First-principles data

| compound | space group | functional | result | lab value |
|---|---|---|---|---|
| BaH2Te2O8 | P21/c | r2SCAN shifted to the HSE06 gap | static refractive index n(0) 1.79; electronic dielectric constant 3.20; real refractive index (589 nm) 1.81; long-wavelength birefringence 0.072; birefringence (λ = 589 nm) 0.077; Abbe coefficient 42 | - |
| TeSe4 | Cc | r2SCAN+rVV10 | calculated minimum direct band gap with spin-orbit coupling 0.80 eV | Te0.2Se0.8 (alloy, P3121): band gap 1.53 eV (film, transmittance and reflectance) |
| FeMn<sub>2</sub>CoN<sub>4</sub> | I-4 | r2SCAN | bulk elastic modulus 168 GPa | - |
| cubic perovskite MgKH<sub>3</sub> | - | r2SCAN | principal EFG component V<sub>zz</sub> at the K site 0.00 ×10²¹ V/m²; principal EFG component V<sub>zz</sub> at the Mg site 0.00 ×10²¹ V/m²; principal EFG component V<sub>zz</sub> at the H site 0.52 ×10²¹ V/m²; EFG asymmetry parameter η at the H site 0.00; magnitude of C<sub>Q</sub>(H) 0.036 MHz; position of the highest-frequency peak in the hydrogen NQR spectrum 0.027 MHz | - |
| HfRh4Zn2In | P4/mmm | r2SCAN | plasma energy 3.69 eV; root-mean-square Fermi velocity 6.55 ×10⁵ m/s; resistivity–mean free path product (ρλ) 26.7 ×10⁻¹⁶ Ω m²; lowest plasma frequency ω<sub>p</sub> 3.61 eV; ħω_p (max) 3.85 eV; resistivity scaling figure of merit ρλ for the best axis 24.8 ×10⁻¹⁶ Ω m² | - |
| OsLuB<sub>2</sub> | Pnma | r2SCAN | C44 183 GPa; C55 165 GPa; C66 104 GPa | - |
| PbSe | P63/mmc | r2SCAN+rVV10 | distance to the convex hull 158 meV per atom; cohesive energy (E<sub>coh</sub>) 3.41 eV/atom; density 6.72 g cm⁻³; energy of formation including the spin-orbit interaction -0.414 eV/atom | PbSe (Fm-3m): cohesive energy 523 kJ/mol (heats of formation), formation enthalpy -102.9 kJ/mol, or -0.5332 eV/atom (298 K); PbSe (clausthalite, Fm-3m): density 8.269 g/cm³ (X-ray) |
| CsRb2Ca2Br7 | I4/mmm | r2SCAN+rVV10 | atomic volume 37.2 Å^3/atom | - |